Simulation summary

crystal  symmetry  case  method  result  observed
C5FeTe5  C2/c  -  hybrid DFT (HSE06)  calculated minimum direct band gap 1.177 eV; m_h* (harmonic average over directions) 0.562 m_e  -
orthorhombic Na₃PuO₄  Fmmm, no. 69  +2.4% biaxial strain in the (001) plane  DFT-PBEsol  V/N 13.5 Å3/atom  unstrained Na3PuO4 (Fmmm): volume 13.32 Å³/atom (298 K, diffraction)